Calculated properties

formula, space group, system, method, calculated VBM–CBM gap [eV], expt.
Al2GaInO6, No. 146, -, optB88-vdW, 2.88, -
Mg6S4TeSe, No. 143, (0001) in-plane biaxial strain of -3.6%, PBE0@PBE, 4.18, -
PbGeSeTe, No. 160, -, GGA-PBE, 0.43, -
ordered AlAs0.5P0.5, No. 156, -, GW (G0W0 from PBE), 2.34, -
Cd7Sb, No. 123, in the Cd7Ge lattice, r²SCAN, 0.00, -
Ca3Cu2O4Cl2, I4/mmm, -2.4% uniaxial strain along [001], LDA, 0.00, "unstrained Ca3Cu2O4Cl2 (I4/mmm): band gap = 1.4 eV (single crystal, 77 K, scanning tunnelling spectroscopy)"
Li2TaNbO6, Pmm2, +1.2% shear strain between [010] and [001], GGA-PBEsol, 1.85, -
Mo2TaN3, No. 164, (10-10) in-plane biaxial strain of +1.5%, r²SCAN, 0.00, -